Simulation summary

At the PBEsol level, GaAl2P3 (space group I-4m2) (+2% biaxial strain in the (100) plane) shows a lowest ω_opt(Γ) (< 0 if imaginary) of 106.0 1/cm, an average ε_∞ of 9.174 and a n_avg (long-wavelength limit, mean over directions) of 3.029.
According to WC, AsAuSi (space group F-43m, no. 216) (at the lattice parameters of NiSiAs) has a calculated electronic band gap of 0.0 eV.
According to PBEsol, Ga2S2Te (space group I41md) (+3.6% biaxial strain in the (001) plane, other dimensions held) has an E_strained − E_unstrained of 12.64 meV per atom and a mean in-plane stress (negative in compression) of 2.254 GPa.
At the PBE level, ordered Hf0.5Zr0.5Ge (space group P4/mmm, no. 123) shows a V/N of 20 Å^3/atom.
At the LDA level, nitratine (nitrate of soda) (space group R-3c, no. 167) (P = 8 GPa) shows a lowest ω_opt(Γ) (< 0 if imaginary) of -59.54 1/cm.
At the LDA level, Ga3HfNi12 (space group P4/mmm, no. 123) (+2% biaxial (001) strain at constant perpendicular cell length) shows an average nearest-neighbor distance of 2.490 angstrom, a shortest Ni–neighbor distance in the first coordination shell of 2.474 angstrom and a maximum first-shell bond length around nickel of 2.599 angstrom.
According to r2SCAN, Bi2La3O9Ti (space group Cmmm, no. 65) has a density of 7.480 g/cm3, an average nearest-neighbor distance of 2.156 angstrom, a cell length a of 6.497 angstrom, a unit-cell parameter b of 17.58 angstrom, a c lattice constant of 3.990 angstrom and an average nearest-neighbor distance at the 6-coordinate Bi site of 2.258 angstrom.
At the PBE+D3(BJ) level, RbGeBrI2 (space group Cm) (+3.6% uniaxial strain along [001]) shows an electron band mass of 0.29 m₀.
According to r2SCAN, cuprite-type disilver oxide (P = 2 GPa) has a calculated E_g (direct) of 0.273 eV. Experiment gives Ag2O (Pn-3m) at ambient pressure a band gap of 1.4 eV (direct, approximate).
According to Tersoff (force field), ordered Ge0.25Si0.75 (space group P3m1, no. 156) (+2.4% biaxial (0001) strain at constant perpendicular cell length) (remark: without LO-TO splitting) has a top zone-centre optical mode of 488 1/cm. Experimentally, Ge0.25Si0.75 (diamond-type random alloy, Fd-3m) has a highest zone-centre phonon of 502 cm⁻¹ (film, 300 K, Raman scattering).
According to vdW-DF2, lithium indate (space group P4/mmm, no. 123) (P = 20 GPa) (remark: without LO-TO splitting) has a top zone-centre optical mode of 715 1/cm.
According to PBE, Ba2Nb3O9Sr (space group P-3m1, no. 164) (at the lattice parameters of Ba2SrTi3O9) has an average nearest-neighbor distance of 2.165 angstrom and an average nearest-neighbor distance at the 6-coordinate Nb site of 2.002 angstrom.
According to PBE, a 2D form of plumbous chloride has a calculated E_g (direct) of 3.655 eV.
According to rev-vdW-DF2, BrFeInP (space group P4mm, no. 99) has an electronic DOS in a window of about ±0.2 eV centered on the Fermi energy of 0.681 states/eV per atom, a mean Fermi speed of 2.691 10⁵ m/s, an electron spin polarization in an energy window around E_F of -9.12 % and a maximum spin magnetic moment on a single atom of 2.051 μB.
According to PBE, CsCl-type PtSc has a V/N of 18 Å^3/atom. As measured, it has a volume of 17.48 Å³/atom (diffraction).
At the LDA level, BaO6PbZr2 (space group Pmm2, no. 25) ((001)-plane biaxial strain: +3%) shows an E_strained − E_unstrained of 22.46 meV per atom and a mean in-plane stress (negative in compression) of 8.336 GPa.
At the r2SCAN level, NiO6Sc3 (space group Cmc21, no. 36) shows a net magnetization of 0.3 μB per atom.
At the LDA level, AgLiNbO6Ta (space group R3, no. 146) shows a calculated E_g (direct) of 1.946 eV.
According to PET-MAD-S 1.6 (machine-learned potential), Al2GaInSb4 (space group P3m1, no. 156) has an E_f of -0.2 eV per atom.
At the PBEsol level, Se4SnW (space group Pmn21, no. 31) (P = 1 GPa) shows an electronic DOS in a window of about ±0.4 eV centered on the Fermi energy of 0.410 states/eV per atom.
According to PET-MAD-S 1.6 (machine-learned potential), C6PbSi5 (space group P3m1, no. 156) has a bulk modulus K of 184 GPa.
According to PBEsol0, ordered Sc0.75In0.25N (space group C2/m, no. 12) (46% unlike-species pairs, C2/m ordering) (remark: doubtful: it includes the strain energy of another functional's geometry) has an energy measured from that of the C2/m ordering with an unlike-pair fraction of 42% of 7.420 meV per atom.
According to revTPSS, BiNbTe4 (space group P21/m, no. 11) has an electronic DOS in a window of about ±0.4 eV centered on the Fermi energy of 0.641 states/eV per atom.
According to GFN1-xTB (tight binding), ordered Sn0.25Si0.75 (space group P3m1, no. 156) (+1.2% uniaxial deformation along [1-100]) (remark: without LO-TO splitting) has a top zone-centre optical mode of 446 1/cm.